Calculated properties

Q: What does DFT-PBEsol give for zinc-blende GaN?
A: The cell volume per atom is 11.4 A^3/atom.
In experiments on GaN (P63mc), the volume is 11.52 Å³/atom (diffraction).